Calculated properties

Task: estimate the GGA-PBEsol result for Li4OI2 (I4/mmm, no. 139).
Answer: conduction-band effective mass 0.65 m_0

Q: What does PET-OMat-S (machine-learned potential) give for BiSb (P2/m)?
A: The average volume per atom is 34.6 Å3/atom.

Task: estimate the r²SCAN result for cubic ZrCoF6.
Answer: average volume per atom 16.3 Å3/atom
Experimentally, it has a volume of 15.93 Å³/atom (diffraction).

Q: What does r²SCAN give for ZrSiO4 (F-43m, no. 216) ((110) biaxial strain, ε = -1%) (remark: without LO-TO splitting)?
A: The ω_max(Γ) is 1078 cm-1.
As measured, unstrained ZrSiO4 (zircon, tetragonal, I41/amd) has a highest zone-centre phonon of 1008 cm⁻¹ (Raman spectroscopy).

Q: What does r²SCAN give for BHfN2Cl (I-4m2, no. 119)?
A: The enthalpy of formation is -1.35 eV per atom.

Q: What does PBEsol+D3(BJ) give for Janus SnSSe (P3m1, no. 156) ((0001) biaxial strain, ε = -2.4%)?
A: The calculated direct band gap is 1.374 eV.

Q: What does rVV10 give for P4Te3 (R-3m, no. 166)?
A: The enthalpy of formation is 0.25 eV per atom.

Task: estimate the PBE+D3(BJ) result for MgSnO2 (P4mm, no. 99) (remark: doubtful).
Answer: harmonic mean of the directional hole effective masses 1.644 m_0

Task: estimate the GGA-PBE result for cubic GaP.
Answer: average volume per atom 20.9 Å3/atom
When it is measured, the volume is 20.24 Å³/atom (diffraction).

Q: What does GGA-PBE give for NiCoMnFe (Pmmm, no. 47)?
A: The N(E) within ~0.2 eV of E_F is 0.954 states/eV per atom, the mean carrier speed at the Fermi energy is 2.424 10⁵ m/s, the spin polarisation near the Fermi level is -61.74 % and the highest spin moment of any atom is 3.297 μB.

Task: estimate the DFT-LDA result for ZnGeTe2 (R-3m).
Answer: elastic constant C13 46.68 GPa, elastic constant C33 95.88 GPa, elastic constant C44 33.49 GPa, Poisson's ratio (Voigt–Reuss–Hill average) 0.300, polycrystalline P-wave velocity 3.838 km s⁻¹ and transverse sound velocity v_t of the polycrystalline aggregate 2.051 km s⁻¹

Task: estimate the SevenNet-0 (machine-learned potential) result for Mg5Zn3O8 (R3m) (+1% biaxial strain in the (0001) plane).
Answer: strain energy 2.020 meV/atom and average in-plane stress (tensile positive) 3.225 GPa

Task: estimate the r²SCAN result for TiLi8O6 (P63cm, no. 185).
Answer: bulk modulus 79 GPa

Task: estimate the SCAN result for CsKPdF6 (F-43m).
Answer: average volume per atom 17.3 Å3/atom

Q: What does optB88-vdW give for GaSb (I4mm, no. 107) (under an applied pressure of 1.5 GPa)?
A: The bulk modulus is 50 GPa.
Experimentally, GaSb (F-43m) at ambient pressure has a bulk modulus of 56 GPa (polycrystal, 298 K).

Task: estimate the GGA-PBEsol result for Ti2WTaN4 (P3m1, no. 156) (+0.8% uniaxial deformation along [0001]).
Answer: calculated electronic band gap 0.00 eV

Q: What does DFT-LDA give for ordered Sn0.5Si0.5Se2 (C2, no. 5)?
A: The lowest ω_opt(Γ) (< 0 if imaginary) is -31.90 cm-1.

Task: estimate the DFT-LDA result for delafossite CuScO2 (R-3m, no. 166) (under an applied pressure of 4.5 GPa).
Answer: calculated electronic band gap 2.14 eV
In experiments on CuScO2 (3-layer polytype, R-3m) at ambient pressure, the optical gap is 3.88 eV (powder, UV-vis absorption spectra).

Q: What does DFT-LDA give for AlInCu2Se4 (I-4, no. 82)?
A: The calculated direct band gap is 0.314 eV.

Task: estimate the MACE-MPA-0 (machine-learned potential) result for RuTi2La3O9 (P4/mmm, no. 123).
Answer: lowest ω_opt(Γ) (< 0 if imaginary) -138.4 cm-1

Task: estimate the GGA-PBEsol result for PdTa (P4/nmm, no. 129).
Answer: N(E) within ~0.2 eV of E_F 0.539 states/eV per atom and mean carrier speed at the Fermi energy 4.534 10⁵ m/s

Q: What does GGA-PBEsol give for Mo3WNb (Fmm2, no. 42) ((001)-plane biaxial strain: +2%, cell clamped out of plane) (remark: doubtful)?
A: The strain energy is 21.85 meV/atom.

Task: estimate the BLYP+D3(BJ) result for Ga4Se3S (R3m) (+0.8% biaxial strain in the (0001) plane).
Answer: strain energy 1.156 meV/atom and average in-plane stress (tensile positive) 0.966 GPa

Q: What does HSE give for ordered Hf0.25Zr0.75O2 (Pmmm, no. 47)?
A: The calculated electronic band gap is 4.97 eV.

Task: estimate the PET-OMat-S (machine-learned potential) result for AlMn2B2 MAB phase (Cmmm, no. 65).
Answer: average volume per atom 9.0 Å3/atom
Experiment gives it a volume of 9.35 Å³/atom (diffraction).

Q: What does DFT-LDA give for HgAgPS3 (Cc, no. 9)?
A: The calculated direct band gap is 1.069 eV.

Task: estimate the GGA-PBE result for IrRu (P-6m2, no. 187) (remark: without LO-TO splitting).
Answer: ω_max(Γ) 217 cm-1

Q: What does rev-vdW-DF2 give for CrPI (P-6m2, no. 187)?
A: The net magnetization is 0.81 μB per atom.

Q: What does PET-OMat-S+D3(BJ) (machine-learned potential) give for HgCdSTe (P3m1, no. 156)?
A: The average volume per atom is 30.2 Å3/atom.

Q: What does GGA-PBEsol give for RuRhCo2 (Cmmm) (+1.6% biaxial strain in the (001) plane, other dimensions held)?
A: The net magnetization is 0.53 μB per atom.

Task: estimate the PET-OMat-S (machine-learned potential) result for InLaLi2 (Fm-3m, no. 225).
Answer: average volume per atom 22.6 Å3/atom

Task: estimate the PET-OMAD-S (machine-learned potential) result for PbGe4Se3Te2 (R3m, no. 160).
Answer: elastic constant C44 9.11 GPa, Poisson's ratio (Voigt–Reuss–Hill average) 0.365, polycrystalline P-wave velocity 2.862 km s⁻¹, transverse sound velocity v_t of the polycrystalline aggregate 1.318 km s⁻¹ and Debye temperature from elastic constants 151.7 K